SnS (Pnma), (010) surface, 8.0 Å film by PBEsol => electron affinity 4.08 eV; vs lab value: SnS (Pnma): electron affinity = 3.65 eV (single crystal, 300 K, XPS and IPES)
Li3Ag5 (P3m1), Zn substituting for Ag (site 4 of 5), 20% Zn by PW91 => density of states within about 0.4 eV of the Fermi level 0.322 states/eV per atom
HfSnS4 (C2/m) by PET-MAD-S 1.6 (machine-learned potential) (remark: doubtful: it includes the strain energy of another functional's geometry) => energy of formation -1.13 eV/atom
Ta2W2Mo (Cm), (010) surface, 6.7 Å film by PBEsol => surface energy 3.28 J/m2
CaBe2As2 (P-3m1), (11-20) surface, 7.7 Å film by HSE06@PBE => calculated smallest direct gap 2.574 eV
4H-carborundum (No. 186), B on the Si site (B$_{\mathrm{Si}}$) (site 1 of 2), on 1 of 16 sublattice sites by r2SCAN => lattice constant a 3.054 Å, lattice constant c 10.03 Å, mean distance from the doped site to its 4 nearest neighbours 1.770 Å, change in volume per atom -1.912 %
AsGa$_{3}$PSb (No. 156), neutral Ga antisite on the As site (Ga$_{\mathrm{As}}$), 24-site supercell by PBEsol => mean outward shift of the defect site's first shell of neighbours -0.039 Å, largest shift of a host atom 0.047 Å
Ag$_{2}$AuC$_{6}$N$_{6}$Rb$_{3}$ (No. 2) by PBE => mean distance from Ag to its 2 nearest neighbours 2.037 Å
AsSbSnZn (No. 160), neutral As antisite on the Sn site (As$_{\mathrm{Sn}}$), 28-atom supercell, referenced to the pure elements by SevenNet-l3i5 (machine-learned potential) => defect formation energy 0.46 eV
boron nitride (BN), Si on the B site (Si$_{\mathrm{B}}$) in a sheet, on 1 of 16 sublattice sites by LDA => net spin moment of the cell 1 μB, largest spin moment on one atom 0.757 μB
In$_{3}$La (No. 221) by PBEsol+D3(BJ) (remark: doubtful: it includes the strain energy of another functional's geometry) => energy of formation -0.54 eV/atom; vs lab value: formation enthalpy = -209 kJ/mol (AuCu3 type, 298 K, calorimetry)
(100)-oriented Mg$_{2}$Te$_{5}$Zn$_{3}$ surface (No. 44), 6.6 Å slab by PBEsol => calculated smallest direct gap 1.832 eV
Ti3Nb3Al2C4 (P3m1), Hg substituting for Al (next to 6 Al and 6 Nb), 12.5% Hg by PBEsol => density of states within about 0.4 eV of the Fermi level 0.337 states/eV per atom
Ni$_{4}$TaTi (No. 216), neutral Ti vacancy defect (Vac$_{\mathrm{Ti}}$), 24-atom supercell, referenced to the pure elements by PBE => defect formation energy 1.99 eV
S$_{2}$Se$_{2}$TiZr (No. 164) by LDA => density of states within about 0.4 eV of the Fermi level 0.365 states/eV per atom
lonsdaleite (carbon) (No. 194), (10-10) surface, 10.8-Å-thick slab passivated with hydrogen by PBEsol => surface energy relative to the bulk and H2 molecules -0.645 J/m²
delafossite CuAlO2 (R-3m), Cd substituting for Al, 1 in 7 by PBEsol+D3(BJ) (remark: doubtful: it includes the strain energy of another functional's geometry) => substitution energy 6.55 eV
As$_{2}$Ga$_{3}$P (No. 44) by HSE06@PBE => calculated band gap 1.72 eV
MoPI (P63mc), sheet, 3 layers by r2SCAN+D3(BJ) => calculated band gap 0.00 eV
(001)-oriented AuITe surface (No. 14), 14.3 Å slab by r2SCAN => ionization energy 6.15 eV
S$_{5}$SeSn$_{3}$ (No. 156), Br on the S site (Br$_{\mathrm{S}}$) (site 2 of 5), on 1 of 20 sublattice sites by PBE+D3(BJ) => calculated widest gap near the Fermi level 0.547 eV, calculated gap between filled and empty levels 0.000 eV
GaIn$_{5}$N$_{6}$ (No. 156), neutral N vacancy defect (Vac$_{\mathrm{N}}$) (site 1 of 6), 36-site supercell by PBE => mean outward shift of the defect site's first shell of neighbours -0.036 Å, largest shift of a host atom 0.179 Å
rock-salt magnesium monosulfide (No. 225) by PBE => volume 17.8 Å³/atom; vs lab value: volume = 17.61 Å³/atom (diffraction)
(001)-oriented CrB-type calcium monosilicide surface, 9.7 Å slab by PBEsol => mean distance to the nearest neighbour 2.731 Å, distance between the film's outermost nuclei 8.188 Å, shortest distance between two atoms 2.368 Å
GaIn$_{2}$O$_{6}$Sc (No. 146) by MACE-MPA-0 (machine-learned potential) => energy of formation -2.24 eV/atom
WMo2 (Fmmm), (001) surface, 13.4 Å film by PBEsol => work function 4.62 eV
GeMoSi$_{5}$W$_{2}$ (No. 1), Al on the Ge site (Al$_{\mathrm{Ge}}$), on 1 of 4 sublattice sites by PBE => density of states within about 0.4 eV of the Fermi level 0.164 states/eV per atom
Ge$_{3}$Si$_{7}$ (No. 8), Ga on the Si site (Ga$_{\mathrm{Si}}$) (site 5 of 7), on 1 of 21 sublattice sites by MS2 (remark: doubtful: it includes the strain energy of another functional's geometry) => substitution energy 0.62 eV
Ni2Al5 (C2/m), (100) surface, 8.9 Å film by PET-OMat-S (machine-learned potential) => surface energy 1.05 J/m2
(001)-oriented PtSiTi surface (No. 62), 11.1 Å slab by PW91 => work function 3.98 eV
InN$_{4}$Sc$_{3}$ (No. 65), neutral In vacancy defect (Vac$_{\mathrm{In}}$), 32-atom supercell, referenced to the pure elements by PBEsol => defect formation energy 4.87 eV
lithium hexafluoroaurate (LiAuF$_{6}$) (No. 148), Cd on the Au site (Cd$_{\mathrm{Au}}$), on 1 of 4 sublattice sites by WC => calculated widest gap near the Fermi level 1.311 eV, calculated gap between filled and empty levels 0.000 eV